Simulation summary

According to HSE06+D3, As₂Se₂S (space group R3̄m) has a computed band gap of 0.66 eV. In experiments on As2Se2S (amorphous), the optical gap is 1.62 eV (298 K, glass; edge at 15% transmission, 0.178 cm thick (absorption about 8 cm-1), optical transmission).
According to BEEF-vdW, LiSr2Ge6 (space group Amm2) (compare: mixture) has a formation energy in BEEF-vdW of -0.263 eV per atom, a spread of the formation energy over BEEF-vdW's ensemble of 0.082 eV per atom, a spread of the energy above the mixture of its competing phases of 33 meV per atom and a share of the ensemble in which it lies below the mixture of its competing phases of 0.00 %.
At the r²SCAN level, ZnBe₄Te₅ (zinc beryllium telluride) (space group I4̄) shows a formation energy of -0.48 eV per atom.
At the a switching path (energies and Berry phases in r2SCAN) level, LiScTi₂O₆ (lithium scandium titanium oxide) (space group R3) shows an ideal switching field of 18.0 MV/cm.
According to r2SCAN+U, NiO (nickel oxide) (space group P3̄m1) has a shear modulus of 43 GPa and a Young's modulus of 118 GPa. In experiments on NiO (Fm-3m), the shear modulus is 84 GPa (298 K, fully dense) and the Young's modulus is 231.9 GPa (single crystal, 298 K).
According to r²SCAN, intermetallic Ba₂Pd (space group P4₂/mnm) has a volume of 45.0 Å³ per atom.
At the rev-vdW-DF2 level, Bi₂CO₃F₄ (space group Ama2) shows a density of 6.99 g/cm³ and an energy above competing phases of 11 meV/atom.
At the perturbation theory (r2SCAN) level, SrLa₂C₆ (strontium lanthanum carbide) (space group P2₁/c) (temperature: 900, bands: hse06, carriers: electrons, doping: 19) shows an electronic permittivity, as AMSET was given it of 8.0.
According to HSE, BaZnCO₃F₂ (space group P6₃/m) has a volume of 12.8 Å³ per atom. Experimentally, it has a volume of 12.56 Å³/atom (diffraction).
According to r²SCAN, TlCuZrSe₃ (thallium copper zirconium selenide) (space group Cmcm) has a shear modulus of 23 GPa and a Young's modulus of 58 GPa.
At the strained cells' levels (r2SCAN, without spin-orbit coupling) level, AuZnCuSiTe₄ (space group I4̄) (temperature: 600, bands: hse06, carriers: holes, doping: 19) shows a holes' deformation potential of 2.3 eV.
At the HSEsol level, Ag₄SeO₄ (space group I4̄) shows a magnetic moment of 0.00 μB per atom.
According to r2SCAN+rVV10, intermetallic Ni₂RhIr₂ (space group C2/m) has a computed band gap of 0.00 eV.
According to r²SCAN, NaLaMn2As2O (space group P4/nmm) has a formation energy of -1.55 eV per atom.
According to AMSET (on r2SCAN's bands), tetragonal inverse spinel Zn₂GeO₄ (wavelength: 266, thickness: 1200, diameter: 40, bias: 3, gap: HSE06, bands: semilocal) has a mobility of electrons in the photodiode of 258.8 cm²/(V s) and a mobility of holes in the photodiode of 14.6 cm²/(V s).
At the phonons alone in r2SCAN, at 300 K level, CaYNi₂H₆ (calcium yttrium nickel hydride) (space group Fm3̄m) (spin-orbit: if heavy) shows a phonon-limited resistivity at 300 K in r2SCAN, with any correction for spin-orbit coupling of 10.76 μΩ cm and a mean free path of electrons at 300 K in r2SCAN, with any correction for spin-orbit coupling of 17.3 nm.